{"formula": "N", "sg": "Cmcm", "xc": "GW (G₀W₀@HSE06)", "calculated electronic band gap [eV]": 14.22, "measured": "N2 (Pa-3): optical gap = 8.5 eV (film, 6 K, VUV absorption)"}
{"formula": "In2Ni2Eu", "sg": "C2/m", "xc": "HSE06 hybrid DFT", "calculated electronic band gap [eV]": 0.00}